DFT results

## barium titanium aluminum oxide (BaTi2AlO6) in Cm
DFT (r2SCAN) results
max. atomic spin moment m_s: 0.643 Bohr magnetons

## Cs2IrOCl5 in Cmcm
DFT-PBEsol results
max. atomic spin moment m_s: 0.782 Bohr magnetons

## vanadium ruthenium oxide (VRuO3) in P-1, (010) surface plane, 8.5 Å thick film
hybrid DFT (HSE06) results
remark: doubtful: the run may have ended in a false, metastable or unconverged electronic or spin state
max. atomic spin moment m_s: 1.511 Bohr magnetons

## aluminum vanadium oxide (Al3VO6) in Cm
DFT (r2SCAN) results
max. atomic spin moment m_s: 1.862 Bohr magnetons

## SrLaFeSnO6 in Pc
AM05 results
remark: not the ground state
max. atomic spin moment m_s: 3.908 Bohr magnetons

## K2H6CoP2O8 in C2/m
GAM results
max. atomic spin moment m_s: 2.651 Bohr magnetons

## Fe-Ga-Sn compound Fe3GaSn2 in P6/mmm
hybrid DFT (HSE06) results
remark: doubtful
max. atomic spin moment m_s: 2.830 Bohr magnetons

## cerium silver germanide (CeAgGe) in P6_3mc, (11-20) surface plane, 6.7 Å thick film
PBEsol+SOC results
max. atomic spin moment m_s: 0.768 Bohr magnetons
maximum magnitude of the site-projected orbital moment: 0.674 Bohr magnetons

## LiMnPO4 in Cmcm
DFT-PBEsol results
remark: not the ground state
max. atomic spin moment m_s: 4.286 Bohr magnetons
experimental value: LiMnPO4 (olivine, Pnma): ordered moment 4.29 μB (for Mn)

## Na3Ca2TaO6 in Fddd, Cl substituting for O (site 1 of 2), 1 in 12
hybrid DFT (HSE06) results
remark: doubtful: differences from other cells or methods may come from unequal k-meshes, smearings or other settings
max. atomic spin moment m_s: 0.439 Bohr magnetons

## potassium osmium bromide (K2OsBr6) in C2/m
DFT (r2SCAN) results
max. atomic spin moment m_s: 1.402 Bohr magnetons

## rubidium rhodium cobalt sulfide (Rb2RhCo2S4) in Fmmm, (110) surface plane, 9.8 Å thick film
DFT (r2SCAN) results
max. atomic spin moment m_s: 1.800 Bohr magnetons

## RbVBr3, (10-10) film, about 13 Å thick, with K for the outermost Rb
DFT-PBEsol results
max. atomic spin moment m_s: 2.591 Bohr magnetons

## cesium nickel fluoride (CsNi2F6) in I4_1/amd
HSE12s results
max. atomic spin moment m_s: 1.513 Bohr magnetons

## InMnF3 in Ama2, (100) surface, 8.1 Å film
DFT-PBEsol results
remark: not the ground state; doubtful: the result may have an error that comes from the set-up or the analysis
max. atomic spin moment m_s: 4.183 Bohr magnetons

## LiFeAs2O7 in C2
DFT (r2SCAN) results
max. atomic spin moment m_s: 4.167 Bohr magnetons
experimental value: ordered moment 4.28 μB (for Fe, incommensurate spiral structure, neutron powder diffraction)

## sodium calcium chromium hydride (NaCaCrH6) in F-43m
vdW-DF results
max. atomic spin moment m_s: 2.729 Bohr magnetons

## NaNiSO4F in C2/c
DFT (r2SCAN) results
remark: not the ground state
max. atomic spin moment m_s: 1.731 Bohr magnetons

## CaV2O5 in Pmmn
DFT-PBEsol results
remark: not the ground state
max. atomic spin moment m_s: 0.740 Bohr magnetons

## cesium ruthenium oxide (Cs4RuO4) in I4/m, (100) surface plane, 12.8 Å thick film
hybrid DFT (HSE06) results
remark: not the ground state
max. atomic spin moment m_s: 1.172 Bohr magnetons

## scandium iridium bismuth oxide (Sc2IrBiO8) in Cmmm
r²SCAN+D3(BJ) results
remark: not the ground state
max. atomic spin moment m_s: 0.944 Bohr magnetons

## ZnBF5 in C2/c, Bi-on-Zn substitution, 1-in-4 replacement
DFT-PBEsol results
remark: doubtful: two programs disagree under PBEsol
max. atomic spin moment m_s: 0.221 Bohr magnetons

## titanium vanadium oxide (TiVO4), (010) film, ~8 Å thick ({100} of the parent tetragonal lattice), outermost O replaced by Se
hybrid DFT (HSE06) results
max. atomic spin moment m_s: 0.840 Bohr magnetons

## vanadium telluride (VTe5), sheet
HSEsol results
max. atomic spin moment m_s: 1.853 Bohr magnetons